First-principles data

At the r2SCAN meta-GGA level, U$_3$ThB$_8$ in #191 shows a computed E$_g$ of 0.00 eV.
According to r2SCAN meta-GGA, NaWNF4 in Cc has a calculated density of 4.67 g cm⁻³, an E$_{compound}$ − E$_{competing}$ phases of 4 meV/atom and a cohesive energy of 4.91 eV/atom.
According to HSE06 hybrid DFT, Ti$_2$CaSrO$_6$ in #63 has a computed E$_g$ of 3.58 eV.
At the r2SCAN meta-GGA level, Ba3Zr2O7 in I4/mmm shows a computed E$_P$ at the smallest direct gap of 0.00 eV.
According to r2SCAN meta-GGA, NZP-type RbZr$_2$P$_3$O$_{12}$ has an atomic volume of 14.9 A^3/atom.
According to r2SCAN+rVV10, Tl$_3$Te$_4$Br in #123 has a calculated density of 7.18 g cm⁻³ and a cohesive energy of 2.65 eV/atom.
According to r2SCAN+rVV10, TlHf2N3 in P-3m1 has an atomic volume of 14.2 A^3/atom.
At the r2SCAN, from the optical spectrum level, Pt$_4$Mg$_3$Sc in #229 shows a ħω_p (Drude) of 5.83 eV.
At the HSE06 hybrid DFT level, double perovskite ScBa$_2$SbO$_6$ shows a computed minimum direct band gap of 5.51 eV, a calculated density of 6.47 g cm⁻³ and an E$_{compound}$ − E$_{competing}$ phases of -101 meV/atom. Measurements on it find a band gap of 4.2 eV (powder, diffuse reflectance). Measurements on ScBa2SbO6 (tetragonal) find a density of 6.54 g/cm³.
According to r2SCAN meta-GGA, skutterudite Os$_4$ThP$_{12}$ has a bulk modulus of 191 GPa.
According to r2SCAN meta-GGA, SnNaP in #160 has an E$_f$ of -0.36 eV/atom.
According to a learned potential, Zn$_3$PF$_3$ in #221 has an energy of the lowest competing structure from a structure search relative to this crystal (both relaxed with an MLIP only) of -159 meV/atom.